CaAl2CGe in P3m1
functional: GGA-PBEsol
DOS near EF (about ±0.4 eV): 0.188 states/eV per atom

NbWAlC in P-6m2, neutral Al vacancy (next to 6 Al and 6 Nb), 32-atom cell
functional: LDA
DOS near EF (about ±0.4 eV): 0.482 states/eV per atom

Au5Sb in R32, Sn atom occupying a Sb lattice site, 1 in 4
functional: LDA
remark: doubtful
DOS near EF (about ±0.4 eV): 0.285 states/eV per atom

IrRh2 in P-3m1, Ag atom occupying an Ir lattice site, under -1.6% of biaxial strain in the (0001) plane ({111} on the underlying cubic axes), 25% Ag
functional: PW91
DOS near EF (about ±0.4 eV): 1.349 states/eV per atom

GaAl in R-3m, Pb substituting for Ga, 1 in 25
functional: LDA
DOS near EF (about ±0.4 eV): 0.385 states/eV per atom

Sr5Si3 in I4/mcm
functional: GGA-PBEsol
DOS near EF (about ±0.4 eV): 0.482 states/eV per atom

Ni
functional: LDA
DOS near EF (about ±0.4 eV): 1.591 states/eV per atom
spin polarization near EF: -68.15 %
maximum local spin moment: 0.668 μ_B
expt.: ordered moment = 0.6 μB (for Ni, reduced to saturation at 0 K)

CaCu5-type LaCu5
functional: r²SCAN
DOS near EF (about ±0.4 eV): 0.570 states/eV per atom

Li2RuSb2 in Cmcm, Sn atom occupying a Sb lattice site, 25% Sn
functional: vdW-DF-cx
DOS near EF (about ±0.4 eV): 0.579 states/eV per atom

HfW2TiO8 in Cmmm, N atom occupying an O lattice site (next to 1 Hf and 2 W), 1 in 16
functional: RPBE
remark: doubtful: the average over energy may be far from the value at the Fermi level itself, and can even change the other way
DOS near EF (about ±0.4 eV): 0.384 states/eV per atom

Ti2TaNi2PdGe3 in Amm2
functional: GGA-PBE
DOS near EF (about ±0.4 eV): 0.674 states/eV per atom
E_mix (ref. Ti2TaPd3Ge3 and Ti2TaNi3Ge3, both Amm2): 3.174 meV atom⁻¹

Li4BaNaSi2 in Pmm2, Ga atom occupying a Li lattice site (site 2 of 2), 25% Ga
functional: LDA
DOS near EF (about ±0.4 eV): 0.279 states/eV per atom

Pt3TeSe5 in P3m1, neutral vacancy on the Pt sublattice (site 2 of 3), 36-atom cell
functional: vdW-DF2
DOS near EF (about ±0.4 eV): 0.335 states/eV per atom

δ-AuSn in P6_3/mmc
functional: r²SCAN
remark: doubtful
DOS near EF (about ±0.4 eV): 0.304 states/eV per atom

Co2CrSi Heusler alloy, Ga atom occupying a Si lattice site, 1 in 8
functional: r²SCAN
DOS near EF (about ±0.4 eV): 0.456 states/eV per atom
cell spin magnetic moment: 31 μ_B
maximum local spin moment: 2.044 μ_B

TaWSi4 in C2/m, Nb substituting for W, 25% Nb
functional: GGA-PBE
DOS near EF (about ±0.4 eV): 0.249 states/eV per atom

BaSnGe2 in Cmcm
functional: GGA-PBE
DOS near EF (about ±0.4 eV): 0.349 states/eV per atom

HfZrN2 in P3m1
functional: r²SCAN
DOS near EF (about ±0.4 eV): 0.247 states/eV per atom

ScNi3 in Pm-3m, Co substituting for Ni, 16.7% Co
functional: TPSS
DOS near EF (about ±0.4 eV): 0.861 states/eV per atom
spin polarization near EF: -48.75 %
cell spin magnetic moment: 2.109 μ_B
maximum local spin moment: 1.105 μ_B

NbW2SnS8 in P-6m2, neutral vacancy on the S sublattice (site 4 of 4), 36-atom cell
functional: LAK
remark: doubtful: the cells may differ in a second way, such as a distortion that only some of them made, so their differences needn't come from the stated change
DOS near EF (about ±0.4 eV): 0.221 states/eV per atom

ordered Ge0.8Sn0.2 in Imm2
functional: GGA-PBE
DOS near EF (about ±0.4 eV): 0.076 states/eV per atom

CdGeAs2 in Amm2, In atom occupying a Ge lattice site (site 1 of 2), 25% In
functional: GGA-PBE
remark: doubtful: the average over energy may be far from the value at the Fermi level itself, and can even change the other way
DOS near EF (about ±0.4 eV): 0.251 states/eV per atom

NiCu2Al in F-43m, neutral Cu vacancy (next to 4 Al and 4 Cu), 32-atom cell
functional: r²SCAN
DOS near EF (about ±0.4 eV): 0.396 states/eV per atom

SrSnP in P4/nmm, Sb atom occupying a Sn lattice site, 12.5% Sb
functional: optB88-vdW
DOS near EF (about ±0.4 eV): 0.277 states/eV per atom